(1 1 0) cubic potassium trifluorozincate surface; r2SCAN+rVV10; surface energy per unit area: 0.8 J/m²
Na4MgF6 [R-3c]; HSE; calculated band-gap energy: 8.5 eV
Sr2Pd5Zn4 [Fmmm], (010) surface; r²SCAN; r2SCAN E_ads(H₂S, molecular): -0.77 eV
orthorhombic CaHfO3 [Pnma]; HSE06's gap, shifted by Allen-Heine-Cardona theory (r2SCAN) and a learned potential's expansion (of a structure that only it relaxed); band gap at 300 K using r2SCAN phonons: 5.60 eV
ScGeTe4 [Cmc21]; rev-vdW-DF2; volume per atom: 29 Å³/atom
CdZnTe₂ (cadmium zinc telluride) [I4̄2d, tetragonal]; HSE; calculated direct gap Eg^dir: 1.85 eV; calculated band gap with SOC: 1.55 eV
TaV₅C₃ (tantalum vanadium carbide) [C2/m, monoclinic]; r²SCAN; volume per atom: 12 Å³/atom
(112̄0) hcp thallium metal surface; r2SCAN+rVV10; workfunction: 3.7 eV; vs experiment: Tl (P63/mmc): work function = 3.7 eV (average over several experimental determinations)
(3 1 0) cubic perovskite barium cerate surface; r2SCAN+rVV10 (remark: perhaps lowered by a distortion); surface energy per unit area: 1.0 J/m²
Li₂FeI₄ (lithium iron iodide) [Pnma, orthorhombic]; r²SCAN; volume per atom: 32 Å³/atom
Cu₂ZnSiSe₂S₂ [C2, monoclinic], Cr-for-Cu substitution; the study of a defect (r2SCAN, against HSE06's band edges); defect formation energy E_f (EF at midgap, most favorable chemical potentials): 1.64 eV
As₂TeSe₂ [P2₁/c, monoclinic]; r2SCAN+rVV10; B0: 21 GPa
Ba2Ag2Se3 [R-3m]; r2SCAN+rVV10; magnetization M: 0.0 μ_B/atom
Mo3Si4 [I4/mmm], dilute Ta solute; r²SCAN; dilute heat of solution of Ta: -0.38 eV; solution enthalpy ΔH_sol of Ta at the solid solubility limit: 0.47 eV; change in crystal volume on incorporating a single tantalum impurity: 2.5 Å^3
Cs₈Cd₇FeIn₈F₄₈ [Cm, monoclinic]; r²SCAN; rigidity modulus: 18 GPa; Young's modulus (Y): 45 GPa
NbV₃O₈ (niobium vanadium oxide) [Amm2, orthorhombic]; r2SCAN+U; volume per atom: 10 Å³/atom
Sr₃Pt₃Zn₂ intermetallic [Cmcm, orthorhombic]; r²SCAN; B0: 67 GPa
zinc hexafluorogermanate [Fm3̄m, cubic]; r²SCAN; volume per atom: 14 Å³/atom
PbLa₂Te₄ (lead lanthanum telluride) [I4̄2d, tetragonal]; DD-RSH-CAM with spin-orbit coupling; calculated band-gap energy: 1.3 eV
(011̄2) Sb₃Te₂ surface [R3̄m, rhombohedral]; r²SCAN; surface energy per unit area: 0.1 J/m²
UPtGe (uranium platinum germanide) [Pnma, orthorhombic]; r²SCAN; volume per atom: 20 Å³/atom; vs experiment: UPtGe (Imm2): volume = 19.49 Å³/atom (diffraction)
SrCuBi [P63/mmc], (0001) surface; r2SCAN+rVV10; surface energy per unit area: 1.0 J/m²
CaLa₂Cu₂Pb₂As₄ [P3̄m1, trigonal]; r²SCAN; rigidity modulus: 23 GPa; Young's modulus (Y): 59 GPa
Ba₃Ho₂O₆ (barium holmium oxide) [I4/mmm, tetragonal], F-for-O substitution; the study of a defect in HSE06 (in r2SCAN's lattice) (remark: 4f levels left out); HSE06 ionization energy of the deepest defect level, measured from the nearer band edge: 0.71 eV; dopant donor level below the CBM (HSE06): 0.71 eV